compound & symmetry & case & functional & remark & result & experiment \\
\hline
Li2CdIn & Fm-3m & - & PBEsol & - & density of states within about 0.2 eV of the Fermi level 0.281 states/eV per atom; mean Fermi velocity 12.28 10⁵ m/s; shear modulus (Hill average) 22.94 GPa; Young's modulus (Hill average) 57.08 GPa; elastic constant C11 48.66 GPa; elastic constant C12 31.47 GPa & - \\
AlB2-type ZrB2 & P6/mmm & -3% uniaxial strain along [1-100] & PET-OMat-S (machine-learned potential) & - & volume 10.1 Å³/atom & unstrained ZrB2 (P6/mmm): volume = 10.18 Å³/atom (diffraction) \\
TaNb5Mo6 & Immm, No. 71 & - & r²SCAN-L & - & density of states within about 0.4 eV of the Fermi level 0.723 states/eV per atom & - \\
ordered In0.375Ga0.625Se0.625S0.375 & P3m1, No. 156 & - & r²SCAN+D4 & - & hole mass (harmonic mean over directions) 0.384 m_e & - \\
ordered Ge1.5Si1.5N4 & R3, No. 146 & [0001] axis strained uniaxially by +1.5% & HSE06 & - & volume 10.4 Å³/atom & - \\
ordered AgCNTe0.75S0.25 & Pm, No. 6 & +1.5% (001) biaxial strain & r2SCAN & - & onset of strong absorption (10 per μm) 3.063 eV; reflectance at 589 nm 16.83 %; refractive index at 589 nm 2.391; refractive index at 193 nm 1.741; extinction coefficient at 193 nm 0.958 & - \\
moganite (silica) & C2/c, No. 15 & [100] axis strained uniaxially by -1.5% & PBEsol & - & volume 12.9 Å³/atom & unstrained SiO2 (C2/c): volume = 12.67 Å³/atom (298 K, diffraction) \\
Ir3CuAl4 & P2/m & - & PET-MAD-S 1.6 (machine-learned potential) & - & energy of formation -0.76 eV/atom & - \\
RhNi2Cu2Al5 & P4mm, No. 99 & +0.5% (001) biaxial strain & r²SCAN+SOC & - & volume 12.6 Å³/atom & - \\
Pb3AsO4F3 & P1, No. 1 & - & SevenNet-0 (machine-learned potential) & - & volume 20.4 Å³/atom & - \\
Pd6In2BiSb & P-6m2, No. 187 & in the Ni6In2BiSb lattice & optPBE-vdW & - & density of states within about 0.2 eV of the Fermi level 0.414 states/eV per atom & - \\
W5Mn3 & I4/mmm & - & HSE06 & doubtful & shear modulus (Hill average) 72.38 GPa; Young's modulus (Hill average) 192.9 GPa; elastic constant C11 295.7 GPa; elastic constant C12 128.8 GPa; elastic constant C13 148.7 GPa; elastic constant C33 281.0 GPa & - \\
Mn5Co6Si & Immm, No. 71 & +3% (001) biaxial strain & PBEsol & doubtful & density of states within about 0.4 eV of the Fermi level 0.732 states/eV per atom; energy relative to the unstrained cell 25.50 meV/atom & - \\
NbAu2 & P6/mmm, No. 191 & - & WC & - & density of states within about 0.2 eV of the Fermi level 0.333 states/eV per atom; mean Fermi velocity 5.770 10⁵ m/s & - \\
TiNi4Al3 & I4/mmm, No. 139 & - & AM05 & - & density of states within about 0.2 eV of the Fermi level 0.429 states/eV per atom & - \\
Al3SbAs2 & P-3m1 & - & PET-OMAD-S (machine-learned potential) & - & energy of formation -0.15 eV/atom & - \\